DFT results

rhombohedral SbI3 (space group R-3), at 8 GPa / PET-MAD-S 1.6+D3(BJ) (machine-learned potential) / atomic volume: 31.7 A^3/atom [measured: SbI3 (R-3) at ambient pressure: volume = 42.20 Å³/atom (diffraction)]
bcc K / PBEsol / atomic volume: 70.2 A^3/atom [measured: volume = 72.23 Å³/atom (78 K, diffraction)]
ordered PbZr0.5Ti0.5O3 (space group P4mm, No. 99) / MACE-MPA-0 (machine-learned potential) (remark: doubtful: it relaxed to a cell whose proportions differ from the given one's by over 8%) / atomic volume: 14.7 A^3/atom
B12 Th1 (space group Fm-3m, No. 225), pressurized to 2.5 GPa / PBEsol / atomic volume: 8.2 A^3/atom
ordered Rb0.5K0.5Cl (space group P4/mmm, No. 123), ε_[001] = -0.8%, uniaxial / PBE / atomic volume: 29.9 A^3/atom
In2S3 (space group R-3c), -1.5% biaxial strain in the (11-20) plane / PET-OMat-S (machine-learned potential) / atomic volume: 22.6 A^3/atom [measured: unstrained In2S3 (R-3c): volume = 21.83 Å³/atom (diffraction)]
Mo1 N4 Nb1 Ti2 (space group P4/mmm, No. 123) / PET-OMat-S (machine-learned potential) / atomic volume: 10.2 A^3/atom
rock-salt PbTe (space group Fm-3m), -1% biaxial strain in the (001) plane / SevenNet-0 (machine-learned potential) / atomic volume: 34.8 A^3/atom [measured: unstrained PbTe (Fm-3m): volume = 33.36 Å³/atom (120 K, diffraction)]
Ba1 Bi2 Co2 O1 (space group P4/mmm, No. 123), ε_biax = -1.5% in the (001) plane / PBE / atomic volume: 22.4 A^3/atom
B1 In1 P2 (space group P-4m2, No. 115) / MACE-MPA-0 (machine-learned potential) / atomic volume: 18.0 A^3/atom
Ni3Sb (space group Pm-3m) / r2SCAN / atomic volume: 12.6 A^3/atom [measured: Ni3Sb (Pmmn): volume = 13.02 Å³/atom (diffraction)]
Cu2 Hg1 Ni1 (space group P4/mmm, No. 123) / PW91 / atomic volume: 14.0 A^3/atom